First-principles data

When Ba2Cu4Sn3Bi (P-4m2, #115) (+2% biaxial strain in the (100) plane) is calculated with PET-MAD-S 1.6 (machine-learned potential), the mean atomic volume is 25 Å³/atom.
When LaPt4NiGa2 (R-3m) is calculated with PBEsol, the mean atomic volume is 17 Å³/atom.
We ran MACE-MPA-0 (machine-learned potential) on In2CO (R-3m, #166) and found that its mean atomic volume is 15 Å³/atom.
When chalcopyrite CuBSe2 (+1% biaxial strain in the (100) plane) is calculated with PBEsol, the mean atomic volume is 17 Å³/atom.
We ran r2SCAN on Cs2TiF2Cl4 (C2/m, #12) and found that its mean atomic volume is 29 Å³/atom.
When Ti3RuCoCu (I4/mmm, #139) (+0.75% biaxial strain in the (001) plane) is calculated with PET-OMat-S (machine-learned potential), the mean atomic volume is 14 Å³/atom.
We ran PBEsol on Ga4Al3P6As (R3m) and found that its mean atomic volume is 21 Å³/atom.
When BaBi2 (Cmcm, #63) is calculated with PBEsol, the mean atomic volume is 35 Å³/atom.
We ran PBEsol on PdLi6 (R-3m, #166) and found that its mean atomic volume is 16 Å³/atom.
When CuAlS2 (R3m) is calculated with LDA, the mean atomic volume is 16 Å³/atom. Measurements on CuAlS2 (I-42d) find a volume of 18.57 Å³/atom (diffraction).
When Pd4AuCuSn2 (Pmmm, #47) (-4.5% biaxial strain in the (001) plane) is calculated with HSE06, the mean atomic volume is 16 Å³/atom.
We ran PBEsol on VPt2Al4 (R-3m, #166) (+3% uniaxial strain along [1-100]) (remark: not the ground state) and found that its mean atomic volume is 16 Å³/atom.
We ran rev-vdW-DF2 on Au2CoSn (F-43m, #216) and found that its mean atomic volume is 17 Å³/atom.
When orthorhombic PdSi (at 1.5 GPa) is calculated with PET-OMat-S (machine-learned potential), the mean atomic volume is 15 Å³/atom. As measured, PdSi (Pnma) at ambient pressure has a volume of 14.51 Å³/atom (diffraction).
When Lu8O8H7F (R3m, #160) (at 20 GPa) is calculated with r2SCAN, the mean atomic volume is 10 Å³/atom.
When Pd3Sn (Fm-3m, #225) is calculated with PET-MAD-S 1.6 (machine-learned potential), the mean atomic volume is 16 Å³/atom. Experimentally, Pd3Sn (Pm-3m) has a volume of 15.61 Å³/atom (diffraction).
When Hf5Zn3 (P4/mmm, #123) (-3% biaxial strain in the (001) plane) is calculated with PBEsol, the mean atomic volume is 18 Å³/atom.
When GePb8C3 (P3m1, #156) (+0.5% biaxial strain in the (0001) plane) is calculated with rev-vdW-DF2, the mean atomic volume is 27 Å³/atom.
When PuIn3 (Pm-3m, #221) is calculated with MACE-MPA-0 (machine-learned potential), the mean atomic volume is 25 Å³/atom.
We ran PET-OMat-S (machine-learned potential) on Zr2RhCu3Al2 (P3m1, #156) and found that its mean atomic volume is 16 Å³/atom.
We ran rVV10 on Si2HCl5 (P21/c, #14) (+3.6% uniaxial strain along [001]) and found that its mean atomic volume is 26 Å³/atom.
When CuAlW2O8 (P-3m1, #164) is calculated with HSE06, the mean atomic volume is 13 Å³/atom.
When SrCa2TeN4 (Pmn21, #31) is calculated with vdW-DF-cx, the mean atomic volume is 18 Å³/atom.
We ran PET-OMat-S+D3(BJ) (machine-learned potential) on Mg2Hg6S5Se3 (P3m1, #156) and found that its mean atomic volume is 26 Å³/atom.